Computed values

| formula | space group | system | theory | remark | result | experiment |
|---|---|---|---|---|---|---|
| ZnO | P4/nmm | - | PBEsol+D3 | doubtful | electronic density of states near the Fermi level (within about 0.2 eV) 0.060 states/eV per atom | - |
| Cu | - | - | PBEsol | - | bulk modulus B 165 GPa | bulk modulus 140 GPa (293 K, soft) |
| Ca₅As₃H | P6₃/mcm | -2% biaxial strain in the (0001) plane | B3LYP | - | calculated minimum vertical band gap 1.710 eV | - |
| ordered CdBr₁.₅I₀.₅ | P6̄m2 | - | LDA | - | minimum optical phonon frequency ω_min at the Γ point (imaginary modes negative) -39.71 cm^-1 | - |
| VMoZn₆ | P4/mmm | - | vdW-DF | - | V/N 14.7 Å^3/atom | - |
| CdI2-type RhTe₂ | - | -1.2% biaxial strain in the (0001) plane | PBEsol | - | V/N 23.1 Å^3/atom | unstrained RhTe2 (Pa-3): volume 22.27 Å³/atom (diffraction) |
| AgIn₂ | C2/m | - | SCAN | - | V/N 21.8 Å^3/atom | AgIn2 (I4/mcm): volume 22.17 Å³/atom (diffraction) |
| SrAl₂ZrO₆ | P4/mmm | - | revTPSS | - | calculated minimum vertical band gap 2.401 eV | - |
| Ge₂SiC₂ | R3m | - | LDA | - | V/N 12.7 Å^3/atom | - |
| Al₃As₂Sb | I4̄m2 | - | MACE-MPA-0 (machine-learned potential) | without LO-TO splitting | ω_max(Γ) 326 cm^-1 | - |
| NiIrZnSi | F4̄3m | at 6 GPa | PBE+SOC | - | DOS(E_F) 0.524 states/eV per atom; avg. Fermi velocity v_F 5.845 10⁵ m/s | - |
| Ga₄PbSi | R3m | - | PBEsol | - | ΔH_f 0.14 eV/atom | - |